Calculated properties

Task: estimate the r2SCAN result for Zr3TaC2 (C2/m) (remark: doubtful: the cells may differ in a second way, such as a distortion that only some of them made, so their differences needn't come from the stated change).
Answer: energy relative to the P-3m1 order -13.59 meV/atom

Q: What does rev-vdW-DF2 give for AgGaP2Se6 (P-31c, #163)?
A: The calculated band gap is 0.34 eV.
When AgGaP2Se6 (β, trigonal) is measured, the band gap is 1.91 eV.

Task: estimate the MVS result for SrTiO3 (Imma, #74).
Answer: onset of strong absorption (10 per μm) 3.086 eV, reflectance at 589 nm 18.39 %, refractive index at 589 nm 2.501, extinction coefficient at 589 nm 0.000, refractive index at 193 nm 1.616 and extinction coefficient at 193 nm 0.832
Experiment gives SrTiO3 (Pm-3m) a refractive index of 2.3977 (at 610 nm).

Q: What does LDA give for WIrO4 (Cmmm, #65) (+0.5% (100) biaxial strain)?
A: The density of states within about 0.2 eV of the Fermi level is 0.278 states/eV per atom, the energy relative to the unstrained cell is 1.185 meV/atom and the mean in-plane stress, positive in tension is 3.388 GPa.

Task: estimate the r2SCAN+D3(BJ) result for CSe2 (P42/mnm) (at 0.5 GPa).
Answer: bulk modulus 9 GPa

Task: estimate the PBEsol result for RbVBr6 (F-43m) (+1.5% uniaxial strain along [001]).
Answer: volume 33.0 Å³ per atom

Q: What does r2SCAN give for Sr2SnGeP4 (I-4, #82)?
A: The formation energy is -0.65 eV per atom.

Task: estimate the r2SCAN+D3(BJ) result for V2TiReS8 (Pm) (remark: doubtful: a missing or small moment may come from starting with too little spin, or none).
Answer: formation energy -1.10 eV per atom

Q: What does PBEsol give for Sc3In2N5 (Immm) (-1.5% biaxial strain in the (100) plane)?
A: The energy relative to the unstrained cell is 7.239 meV/atom and the mean in-plane stress, positive in tension is -6.722 GPa.

Q: What does r2SCAN give for Ca6AlFeO2 (Fm-3m, #225) (remark: doubtful)?
A: The density of states within about 0.2 eV of the Fermi level is 1.141 states/eV per atom and the spin polarisation near the Fermi level is -52.06 %.

Task: estimate the r2SCAN result for La4PdPt3Si4 (C2) (+1% biaxial strain in the (001) plane).
Answer: longest distance from La to its first shell of neighbours 3.323 Å and strain normal to the (001) plane -1.035 %

Task: estimate the rev-vdW-DF2 result for Ni3Se4 (R-3m, #166).
Answer: volume 17.2 Å³ per atom
In experiments on Ni3Se4 (C2/m), the volume is 16.79 Å³/atom (diffraction).

Task: estimate the HSE12s result for YHf2Al4 (I4/mmm, #139).
Answer: density of states within about 0.2 eV of the Fermi level 0.568 states/eV per atom

Task: estimate the mTASK result for Mn5Pt (Cmmm, #65).
Answer: density of states within about 0.4 eV of the Fermi level 0.500 states/eV per atom and largest spin moment on one atom 3.964 μB

Q: What does r2SCAN+D3(BJ) give for BCl3 (P63/m, #176) (at a pressure of 8 GPa)?
A: The calculated band gap is 4.26 eV.

Q: What does HSE12s give for Li3AgSc4Se8 (P-3m1, #164)?
A: The calculated smallest direct gap is 1.661 eV.

Task: estimate the MS1 result for In2B2PAsSb2 (Amm2, #38).
Answer: formation energy 0.23 eV per atom

Q: What does HSE06 give for RhPdIn2 (Fm-3m, #225)?
A: The volume is 16.9 Å³ per atom.

Q: What does HSE06 give for Rb2TeCl4Br2 (I4/mmm) (+1.6% uniaxial strain along [110], other dimensions held)?
A: The calculated band gap is 3.01 eV.

Task: estimate the LDA result for CoNiCu4Al4 (Cm, #8) (at a pressure of 3 GPa).
Answer: density of states within about 0.2 eV of the Fermi level 0.510 states/eV per atom

Q: What does PBEsol give for FePd3Ni12 (P4/mmm)?
A: The volume is 11.3 Å³ per atom.

Q: What does r2SCAN give for NiBiNO (P4/nmm) (at 12 GPa)?
A: The lattice constant a is 3.668 Å, the lattice constant c is 7.310 Å, the density is 10.05 g/cm³, the mean distance to the nearest neighbour is 2.099 Å, the shortest distance from Bi to its first shell of neighbours is 2.255 Å and the longest distance from Bi to its first shell of neighbours is 2.255 Å.

Q: What does PBEsol give for TaNbSi2P2 (Pm, #6) (remark: doubtful: the cell's symmetry or starting geometry may have kept it from a lower structure)?
A: The bulk modulus is 144 GPa.

Task: estimate the LC-ωPBE result for RbCrSe2O8 (P-3).
Answer: largest spin moment on one atom 2.832 μB

Task: estimate the SOGGA11 result for rock-salt YSe (Fm-3m).
Answer: density of states within about 0.2 eV of the Fermi level 0.493 states/eV per atom and mean Fermi velocity 8.602 10⁵ m/s

Task: estimate the LDA result for YPtAu4 (F-43m, #216).
Answer: calculated band gap 0.00 eV

Q: What does HSE06 give for scheelite-type YVO4 (-4.5% [001] uniaxial strain, lateral dimensions fixed)?
A: The calculated smallest direct gap is 4.490 eV, the energy relative to the unstrained cell is 18.98 meV/atom and the uniaxial stress, positive in tension is -11.71 GPa.
In the lab, unstrained YVO4 (I41/amd) shows a band gap of 3.5 eV (host of activated phosphor).

Q: What does PBE0@PBE give for ordered Ge0.25Sn0.75O2 (P2/m, #10)?
A: The calculated band gap is 3.41 eV.

Task: estimate the LDA result for 1T-MnTe2 (P-3m1).
Answer: lowest optical phonon at the zone centre (negative if imaginary) 115.0 cm⁻¹

Task: estimate the r2SCAN+D3(BJ) result for ordered Zr0.2Ti0.8Se2 (P-3m1, #164).
Answer: density 5.275 g/cm³, mean distance to the nearest neighbour 2.577 Å, lattice constant a 3.589 Å and mean distance from the Se site to its 3 nearest neighbours 2.577 Å

Task: estimate the r2SCAN result for PbHgSSe (P2/m, #10).
Answer: density 8.555 g/cm³, mean distance to the nearest neighbour 2.898 Å, lattice constant a 7.166 Å, lattice constant b 4.155 Å, lattice constant c 7.167 Å and β of the conventional cell 109.3 °

Task: estimate the PBEsol result for CsNbS2 (P-6m2, #187).
Answer: elastic constant C44 40.52 GPa, Poisson's ratio (Hill average) 0.241, longitudinal speed of sound in a polycrystal 4.998 km/s, transverse speed of sound in a polycrystal 2.921 km/s and elastic Debye temperature 346.1 K